Calculated properties

- orthorhombic F$_3$HSi in Cmc2$_1$, #36: DD-r²SCANH calculated band gap 14.28 eV
- MgHg3S2Te2 in Amm2: PBEsol+D3(BJ) cell volume per atom 28.3 Å^3/atom
- trigonal Mo$_3$S$_4$Se$_2$TaTe$_2$ in P3m1, #156: r²SCAN+D3(BJ) calculated band gap 0.00 eV
- cubic Au$_2$GaMn in Fm$\bar{3}$m, #225, keeping the MnCu$_2$Ga lattice: WC total magnetic moment per atom 0.85 Bohr magnetons per atom
- monoclinic Cu$_2$GeS$_2$SeTeZn in Cm, #8: WC (remark: doubtful: it includes the strain energy of another functional's geometry) E$_f$ -0.33 eV per atom
- stannite Cu$_2$GeSe$_4$Zn in I$\bar{4}$2m, #121: mBEEF cell volume per atom 22.0 Å^3/atom [expt.: volume = 21.73 Å³/atom (diffraction)]
- orthorhombic MoNb$_4$Ta in Cmmm, #65, uniaxial strain ∥ [100]: +2%: r²SCAN a 3.330 Å, cell length b 13.70 Å, cell parameter along the c axis 4.647 Å, mass density 10.16 g/cm3, mean nearest-neighbour distance 2.783 Å, minimum distance from Nb to its nearest neighbors 2.758 Å
- orthorhombic HfP$_2$Sc$_2$ in Immm, #71: HSE06 E$_f$ -1.20 eV per atom
- orthorhombic BaO$_3$Sr$_2$ in Cmcm, #63: rigid-ion Morse (force field) transverse sound velocity v$_t$ of the polycrystalline aggregate 2.460 km/s, θ$_D$ from elastic constants 309.4 K
- IrRu3 in Pm-3m: HSE06 density of electronic states g(E) within roughly 0.2 eV on either side of the Fermi level 0.691 states/eV per atom, Fermi-surface average of v$_F$ 7.964 10⁵ m/s
- body-centered cubic Mo, uniaxial strain ∥ [110]: -0.5%: r²SCAN electron-phonon mass enhancement parameter λ 0.418, electronic MFP λ$_e$ (T = 300 K) 13.33 nm [expt.: unstrained Mo (Im-3m): electron–phonon coupling constant = 0.41 (by McMillan's formula, inverted McMillan formula from Tc and the Debye temperature)]
- tetragonal PtRhV$_2$ in P4/mmm, #123: PBEsol density of electronic states g(E) within roughly 0.4 eV on either side of the Fermi level 0.887 states/eV per atom